First-principles data

Compound & Space group & Case & Functional & Remark & Result & experiment \\
\hline
trigonal YLiSe$_2$ & P$\bar{3}$m1 & - & GGA-PBEsol & doubtful & lattice thermal conductivity along the c axis at 300 K 1.467 W/(m K); mean lattice thermal conductivity at 300 K with a single isotope of each element 2.831 W/(m K) & - \\
rhombohedral BaSb$_2$Al$_2$O$_7$ & R32 & under uniaxial strain of -2.4% in the [11$\bar{2}$0] direction & r2SCAN meta-GGA & without LO-TO splitting & highest zone-center phonon frequency 992 cm⁻¹ & - \\
tetragonal Al$_5$P$_4$Sb & I$\bar{4}$ & - & GGA-PBEsol & - & bulk modulus 79 GPa & - \\
rhombohedral RbRhO$_2$ & R$\bar{3}$m & - & DFT-LDA & without LO-TO splitting & highest zone-center phonon frequency 528 cm⁻¹ & - \\
trigonal BaAg$_2$Se$_2$ & P$\bar{3}$m1 & - & vdW-DF2 & - & formation energy -0.96 eV per atom & - \\
monoclinic LaSe$_2$ (lanthanum diselenide) & P2$_1$/c & - & GGA-PBEsol & - & volume 25.0 Å³ per atom & - \\
Sc4InGaN6 & P2/m & - & GGA-PBEsol & doubtful & static dielectric constant 53.7 & - \\
hexagonal Co$_4$PtNi & P6/mmm & at 6 GPa & HSE06 hybrid DFT & - & volume 11.7 Å³ per atom & - \\
orthorhombic Zn$_5$SSe$_3$Te & Imm2 & - & r2SCAN meta-GGA & - & mean electron effective mass 0.14 electron masses & - \\
orthorhombic beta-lithium metaaluminate & - & - & r2SCAN meta-GGA & - & volume 10.1 Å³ per atom & LiAlO2 (P41212): volume = 10.52 Å³/atom (diffraction) \\
zircon-type lutetium orthovanadate & I4$_1$/amd & [001] axis strained by +2.4%, remaining dimensions unchanged & TASK & - & computed smallest direct gap 3.721 eV & unstrained LuVO4 (I41/amd): band gap = 3.87 eV (luminescence excitation spectra) \\
cubic PtAl$_7$ & Fm$\bar{3}$m & - & r2SCAN meta-GGA & - & formation energy -0.26 eV per atom & - \\
tetragonal HfCuCd & P4/nmm & - & GGA-PBEsol & - & density of states within about 0.2 eV of the Fermi level 0.787 states/eV per atom; elastic constant C11 131.4 GPa; elastic constant C12 99.42 GPa; elastic constant C13 87.50 GPa; elastic constant C33 193.3 GPa; elastic constant C44 -8.06 GPa & - \\
tetragonal RbNaCdSe$_2$ & I$\bar{4}$m2 & - & GGA-PBEsol & without LO-TO splitting & highest zone-center phonon frequency 245 cm⁻¹ & - \\
orthorhombic Cs$_2$PtI$_2$Br$_2$ & Pmm2 & - & LAK & - & formation energy -1.42 eV per atom & - \\
hexagonal Ba$_4$Cu$_3$Au & P$\bar{6}$m2 & - & PET-OMAD-S (machine-learned potential) & - & highest zone-centre vibration of the computed cell 161.9 cm⁻¹; energy of mixing from BaCu and BaAu in the P63/mmc structure -12.88 meV/atom & - \\